Benchmark for full-Heusler ScPd2Sn

Resistivity at 300 K: calculated: DFT (r2SCAN) 47.3 μΩ cm; DFT-PBEsol 51.83 μΩ cm; PBEsol with spin–orbit coupling 54 μΩ cm; the Boltzmann equation for a metal (on r²SCAN's electron-phonon coupling, with PBEsol's spin-orbit correction) 49.83 μΩ cm | expt.: 86.38 μΩ cm (polycrystal, 300 K, ac van der Pauw four-probe)
Lattice constant a: calculated: DFT-PBEsol 6.496 Å; DFT (r2SCAN) 6.539 Å | expt.: 6.502 Å (polycrystal, powder X-ray diffraction); 6.503 Å (diffraction); 6.509 Å (powder X-ray diffraction)
Volume: calculated: MS2 17.28 Å³/atom; SevenNet-l3i5 (machine-learned potential) 17.92 Å³/atom; DFT-PBEsol 17.11 Å³/atom; DFT-PBE 17.89 Å³/atom; DFT (LDA) 16.61 Å³/atom; vdW-DF2 19.66 Å³/atom; AM05 17.08 Å³/atom; PET-OMat-S (machine-learned potential) 17.89 Å³/atom; SCAN+rVV10 17.2 Å³/atom; rev-vdW-DF2 17.93 Å³/atom; DFT (r2SCAN) 17.48 Å³/atom; CHGNet 0.3.0 (machine-learned potential) 17.96 Å³/atom; r²SCAN+SOC 17.47 Å³/atom; PET-OMAD-S (machine-learned potential) 17.08 Å³/atom | expt.: 17.19 Å³/atom (diffraction)
Superconducting temperature: calculated: r²SCAN, by McMillan's formula 2.9 K; r²SCAN, by Allen and Dynes formula 3 K; PBEsol with spin–orbit coupling, by Allen and Dynes formula 2.8 K; DFT (r2SCAN) 2.7 K; anisotropic Eliashberg theory in PBEsol 2.7 K; isotropic Eliashberg theory in PBEsol 2.4 K; PBEsol with spin–orbit coupling 2.5 K; PBEsol with spin–orbit coupling, by McMillan's formula 2.7 K | expt.: 2.25 K (by transport measurements)
Electron-phonon coupling: calculated: PBEsol with spin–orbit coupling 0.75; DFT (r2SCAN) 0.762; linear response in PBEsol 0.74; DFT-PBEsol 0.754 | expt.: 0.52 (polycrystal, by McMillan's formula, inverted McMillan formula from Tc and the Debye temperature)
Band gap: calculated: hybrid DFT (HSE06) 0.00 eV; MS2 0.00 eV; LDA (VWN) 0.00 eV; rev-vdW-DF2 0.00 eV; DFT-PBE 0.00 eV; DFT-PBEsol 0.00 eV; DFT (LDA) 0.00 eV; WC 0.00 eV; r²SCAN-L 0.00 eV; DFT (r2SCAN) 0.00 eV; HSE03 0.00 eV; optB88-vdW 0.00 eV; revTPSS 0.00 eV; SCAN+rVV10 0.00 eV | expt.: 0 eV (BiF3 type, a metal, no gap)
Debye temperature: calculated: DFT (r2SCAN) 265 K | expt.: 277 K (cubic L21 Heusler, ceramic, calorimetric, relaxation calorimetry)